compound & symmetry & system & method & remark & result & observed \\
\hline
HfTa2V3C6 & P4mm & - & PET-MAD-S 1.6 (machine-learned potential) & - & Voigt–Reuss–Hill shear modulus 148.4 GPa; Hill-averaged Young's modulus 370.4 GPa; C11 466.6 GPa; C12 212.9 GPa; C13 84.99 GPa; C33 512.3 GPa & - \\
PbSi$_{4}$C$_{5}$ & I$\bar{4}$, No. 82 & - & mBJ & - & hole effective mass (harmonic mean over directions) 1.253 mₑ & - \\
zinc silicate & I$\bar{4}$2m, No. 121 & +1% uniaxial strain along [001] & MACE-MPA-0 (machine-learned potential) & - & atomic volume 12.9 Å^3/atom & unstrained Zn2SiO4 (R-3): volume 12.42 Å³/atom (diffraction) \\
CsHS3 & P21 & - & PET-OMat-S (machine-learned potential) & - & Voigt–Reuss–Hill shear modulus 3.50 GPa; Hill-averaged Young's modulus 8.79 GPa; Poisson's ratio (Voigt–Reuss–Hill average) 0.257; longitudinal wave velocity of the polycrystalline aggregate 2.062 km/s; shear sound speed (polycrystalline) 1.178 km/s; Debye characteristic temperature from elastic data 125.0 K & - \\
GeTa3C3Sn & Amm2 & - & hybrid DFT (HSE06) & - & atomic volume 16.7 Å^3/atom & - \\
Zn$_{2}$SnSe$_{4}$ & P$\bar{4}$2m, No. 111 & - & r²SCAN+D3(BJ)-ATM & - & computed band-gap energy 0.88 eV & - \\
In$_{2}$AlP$_{3}$ & Cm, No. 8 & - & DFT (r2SCAN) & - & atomic volume 20.8 Å^3/atom & - \\
GaInAsSb & P3m1, No. 156 & -0.75% biaxial strain in the (11-20) plane & DFT-PBEsol & - & energy relative to the unstrained structure 1.087 meV atom⁻¹; average in-plane stress (tensile positive) -0.816 GPa & - \\
YFe$_{2}$GeSi & I4mm, No. 107 & +1.5% biaxial strain in the (001) plane & mBEEF & doubtful: it relaxed to a cell whose proportions differ from the given one's by over 8% & atomic volume 16.2 Å^3/atom & - \\
RbMgTlF$_{4}$ & I4mm, No. 107 & +2.4% biaxial strain in the (001) plane & DFT (r2SCAN) & doubtful: two programs disagree under PBEsol & maximum first-shell bond length around thallium 2.947 Å & - \\
InGa$_{3}$Al$_{2}$P$_{6}$ & P3m1, No. 156 & - & MACE-MPA-0 (machine-learned potential) & - & C44 33.55 GPa; Poisson's ratio (Voigt–Reuss–Hill average) 0.289; calculated Vickers hardness (empirical relation) 5.936 GPa; longitudinal wave velocity of the polycrystalline aggregate 6.088 km/s; shear sound speed (polycrystalline) 3.317 km/s; Debye characteristic temperature from elastic data 394.1 K & - \\
Sc4IrZn3 & P4/mmm & - & PET-OMat-S (machine-learned potential) & - & bulk elastic modulus 88 GPa & - \\
Ca$_{2}$ZnO$_{2}$I$_{2}$ & C2/m, No. 12 & - & PET-MAD-S 1.6 (machine-learned potential) & - & atomic volume 23.3 Å^3/atom & - \\
NbPtGa & F$\bar{4}$3m, No. 216 & -1% uniaxial strain along [001] & LDA (VWN) & - & computed band-gap energy 0.40 eV & - \\
Ba$_{2}$Rh$_{4}$Ga$_{2}$AsP & Amm2, No. 38 & - & BLYP & doubtful: it includes the strain energy of another functional's geometry & energy of mixing ΔE$_{mix}$ (reference states: BaRh$_{2}$GaAs and BaRh$_{2}$GaP, both in space group I4mm) 1.520 meV atom⁻¹ & - \\
Zr2Si3C5 & Imm2 & - & DFT-PBEsol & - & formation energy -0.14 eV/atom & - \\